Calculated properties

Q: What does r²SCAN give for CuGaSiTe4 in No. 82 (in the unit cell of CuInSiTe4)?
A: The bulk modulus B is 25 GPa.

Task: estimate the MS1 result for AgIn5 in I4/mcm (remark: doubtful: it includes the strain energy of another functional's geometry).
Answer: E_form 0.0 eV atom⁻¹

Q: What does PBEsol+D3(BJ) give for C7H7NO2S4 in No. 14 (at 2 gigapascals)?
A: The theoretical min. direct gap is 1.203 eV.

Q: What does HSE06 give for BaY2Hg4 in No. 71?
A: The average volume per atom is 28 A^3/atom.

Task: estimate the r²SCAN result for CsSrCaO6Br in No. 146 (remark: doubtful).
Answer: harmonic mean of the directional hole effective masses 3.816 m_0

Q: What does PBEsol give for CaTiSeO6 in No. 162?
A: The average volume per atom is 13 A^3/atom.

Task: estimate the HSE06 result for Fe2AgGa3 in No. 123 (alternating spin-up and spin-down (110) planes).
Answer: average volume per atom 15 A^3/atom

Q: What does SevenNet-l3i5 (machine-learned potential) give for TiMn2Fe5 in No. 139 ((001) biaxial strain, ε = -1.5%)?
A: The strain energy per atom is 4.056 meV per atom and the mean in-plane stress σ_∥ (positive = tensile) is -4.128 GPa.

Task: estimate the PBEsol result for Y4Cu4Se3STe4 in No. 6.
Answer: average volume per atom 25 A^3/atom

Q: What does PBEsol+SOC give for NaReF6 in No. 225 (remark: doubtful: the average over energy may be far from the value at the Fermi level itself, and can even change the other way)?
A: The electronic DOS in a window of about ±0.2 eV centered on the Fermi energy is 0.612 states/eV per atom.

Task: estimate the r²SCAN result for Ca3Mg2Au2P4 in P-3m1.
Answer: E_form -1.1 eV atom⁻¹

Q: What does rSCAN give for CsPbI3 in No. 63 (remark: doubtful: it includes the strain energy of another functional's geometry)?
A: The energy relative to the Pnma phase is 12.75 meV per atom.

Task: estimate the r²SCAN result for C14H14I6Sn in No. 9 (at 3 gigapascals).
Answer: length of lattice vector a 12.52 angstrom, length of lattice vector b 11.68 angstrom, lattice parameter c 13.50 angstrom, ρ_calc 3.583 g/cm3, nearest-neighbor distance averaged over all atoms 1.429 angstrom and shortest center-to-vertex distance in the Sn coordination polyhedron 2.749 angstrom
As measured, C14H14I6Sn (Cc) has a = 13.016, c = 14.512 Å (300 K, powder diffraction, on the paper's own axes).

Task: estimate the PBEsol result for FePt in No. 166 (remark: doubtful).
Answer: magnetocrystalline anisotropy energy (positive for an easy axis) 0.462 meV per atom and magnetocrystalline anisotropy energy per unit volume (positive values favor an easy axis) 5.484 MJ/m³
As measured, FePt (L1_0, P4/mmm) has a magnetic anisotropy constant of 7 MJ/m³ (uniaxial).

Task: estimate the SCAN result for In2CN2O2 in P63/mmc.
Answer: average volume per atom 12 A^3/atom

Q: What does PBEsol give for Li2PbSnO4 in No. 187?
A: The electronic DOS in a window of about ±0.2 eV centered on the Fermi energy is 0.150 states/eV per atom.

Q: What does HSE06 give for Sc8HfP6 in No. 148 (at 1.5 gigapascals)?
A: The average volume per atom is 20 A^3/atom.

Task: estimate the PBEsol result for Ti3GaN in No. 63.
Answer: lowest zone-center optical phonon frequency (negative if imaginary) 139.6 cm⁻¹

Q: What does r²SCAN give for CSi5 in No. 21 ((010) biaxial strain, ε = +4.5%)?
A: The length of lattice vector a is 5.288 angstrom, the length of lattice vector b is 14.62 angstrom, the lattice parameter c is 5.347 angstrom, the ρ_calc is 2.449 g/cm3, the nearest-neighbor distance averaged over all atoms is 2.143 angstrom and the shortest center-to-vertex distance in the Si coordination polyhedron is 2.037 angstrom.

Q: What does PBEsol give for MgZnGaAl2 in No. 107?
A: The electronic DOS in a window of about ±0.2 eV centered on the Fermi energy is 0.238 states/eV per atom.

Task: estimate the rVV10 result for Ti2NbCu6 in No. 191 (at 4.5 gigapascals).
Answer: electronic DOS in a window of about ±0.2 eV centered on the Fermi energy 0.544 states/eV per atom

Q: What does rVV10 give for octafluoronaphthalene (C10F8) (uniaxial strain ∥ [010]: +0.8%)?
A: The maximum first-shell bond length around carbon is 1.446 angstrom and the average Poisson strain is -0.335 %.

Task: estimate the GW (G₀W₀@HSE06) result for CH4N2Se in Pmc21.
Answer: theoretical min. direct gap 5.701 eV

Q: What does WC give for Mg2NaAlTe4 in No. 121?
A: The theoretical min. direct gap is 2.156 eV.